Calculated properties

Cu$_{5}$Ca [No. 191] by DFT-PBEsol -> a-axis lattice constant 5.029 Å, length of lattice vector c 3.986 Å, density 6.806 g/cc, average nearest-neighbor distance 2.539 Å, average bond length from Cu to its 6 closest atoms 2.475 Å [observed: a = 5.082, c = 4.078 Å]